Q: What does HSE06 give for the (110) surface of MnRuNiGa (space group F-43m) (6.2 Å film)?
A: The computed band gap is 0.00 eV.

Q: What does HSE06 give for Hf2Bi3Sb3 (space group Cm)?
A: The computed band gap is 0.00 eV.

Q: What does r2SCAN+rVV10+SOC give for SnPb3Se2Te2 (space group Fmm2)?
A: The computed band gap is 0.00 eV.

When Nb5GaSn2 (I4/mcm) is measured, the band gap is 0 eV (a metal, no gap).
Task: estimate the BEEF-vdW result for Nb5GaSn2 (space group C2/c).
Answer: computed band gap 0.00 eV

In experiments on PtCu3 (disordered fcc (A1), Fm-3m), the band gap is 0 eV (metallic, no gap).
Task: estimate the r2SCAN result for PtCu3 (space group R-3m).
Answer: computed band gap 0.00 eV

Task: estimate the PBEsol result for the (001) surface of Ca3Co4Ga2 (space group C2/m) (7.7 Å film).
Answer: computed band gap 0.00 eV

Task: estimate the HSE06 result for the (010) surface of Fe9Ge (space group C2/m) (4.0 Å film).
Answer: computed band gap 0.00 eV

Task: estimate the HSE12 result for InAl4As3Sb2 (space group Cm).
Answer: computed band gap 2.00 eV

Task: estimate the WC result for a two-dimensional structure of BiSF (space group P3m1) (1 layer thick).
Answer: computed band gap 1.96 eV

Q: What does HSE06 give for the Ba2ThAg2Se5(100) surface (space group C2/m) (film thickness 19.0 Å)?
A: The computed band gap is 1.72 eV.

Task: estimate the HSE06 result for the CoAgCu4(110) surface (space group P4mm) (film thickness 3.7 Å).
Answer: computed band gap 0.00 eV

Q: What does HSE06 give for the (110) surface of BaZnIn4 (space group Cmcm) (9.0 Å film)?
A: The computed band gap is 0.00 eV.

Task: estimate the HISS result for the (10-10) surface of YPd2Si (space group P63/mmc) (11.0 Å film).
Answer: computed band gap 0.00 eV

Task: estimate the HSE06 result for Sc4PAsSb2 (space group Imma).
Answer: computed band gap 0.00 eV

Task: estimate the HISS result for the GdPd2Si(100) surface (space group Pnma) (film thickness 3.7 Å).
Answer: computed band gap 0.00 eV

Task: estimate the r2SCAN result for RbAgHgSe2 (space group I-4m2).
Answer: computed band gap 0.41 eV

Task: estimate the HISS result for the (110) surface of BaZn2 (space group Imma) (8.4 Å film).
Answer: computed band gap 0.00 eV

Task: estimate the PBEsol+DMFT result for WCo5PtAl (space group Amm2).
Answer: computed band gap 0.00 eV

Q: What does HSE06 give for the LaInOSe2(100) surface (space group P4/nmm) (film thickness 8.2 Å)?
A: The computed band gap is 2.38 eV.

Q: What does HSE06 give for the CaTaGe(101) surface (space group P4/nmm) (film thickness 10.8 Å)?
A: The computed band gap is 0.00 eV.

Q: What does HSE03+SOC give for the (110) surface of RhNiAl2 (space group Fm-3m) (16.6 Å film)?
A: The computed band gap is 0.00 eV.

Q: What does HSE06 give for the (001) surface of Ca2Pd6Ga (space group C2/m) (17.6 Å film)?
A: The computed band gap is 0.00 eV.

Q: What does HSE06 give for the (11-20) surface of Pt2AuCu (space group P63/mmc) (5.5 Å film)?
A: The computed band gap is 0.00 eV.

Task: estimate the PBEsol result for the (100) surface of Rb2NaLaF6 (space group I4/m) (6.3 Å film).
Answer: computed band gap 5.57 eV